{"compound": "CdMgSTe", "space_group": "Pmm2", "method": "PBE0@PBE", "calculated bandgap [eV]": 2.6}
{"compound": "B2 NiAl", "space_group": "Pm-3m", "measured": "shear modulus = 71.5 GPa (polycrystal, 295 K), Young's modulus = 206 GPa (B2), C11 = 212 GPa (B2, single crystal, 298 K), C12 = 143.2 GPa (single crystal), C44 = 116 GPa, Poisson's ratio = 0.313 (polycrystal, 295 K)", "method": "PET-OMat-S (machine-learned potential)", "shear modulus (VRH average) [GPa]": 73.48, "Hill-averaged Young's modulus [GPa]": 190.8, "elastic stiffness c11 [GPa]": 204.5, "elastic stiffness c12 [GPa]": 134.2, "elastic stiffness c44 [GPa]": 119.8, "ν_H": 0.298}
{"compound": "C", "space_group": "R-3m", "measured": "C (Fd-3m): volume = 5.67 Å³/atom (313 K, diffraction)", "method": "rev-vdW-DF2", "cell volume per atom [Å^3/atom]": 9}
{"compound": "Al6As3SbP2", "space_group": "Cm", "system": "neutral Al vacancy (site 1 of 4), 36-atom cell, from the pure elements", "method": "PET-OMat-S (machine-learned potential)", "ΔE_f [eV]": 3.9}
{"compound": "Ba2ZnAsBi", "space_group": "Ima2", "method": "PET-OMat-S (machine-learned potential)", "cell volume per atom [Å^3/atom]": 35}
{"compound": "Au2Cs2I3Cl3", "space_group": "Fmm2", "method": "GGA-PBEsol", "calculated bandgap [eV]": 1.0}
{"compound": "AlGaInP3(0 1 0) slab", "space_group": "Cm", "system": "6.0 Å thick", "method": "HSE06@PBE", "valence band maximum below the vacuum level [eV]": 5.9}
{"compound": "BiSbTe3", "space_group": "C2/m", "method": "GGA-PBEsol", "remark": "doubtful: it relaxed to a cell whose proportions differ from the given one's by over 8%", "calculated bandgap [eV]": 0.0}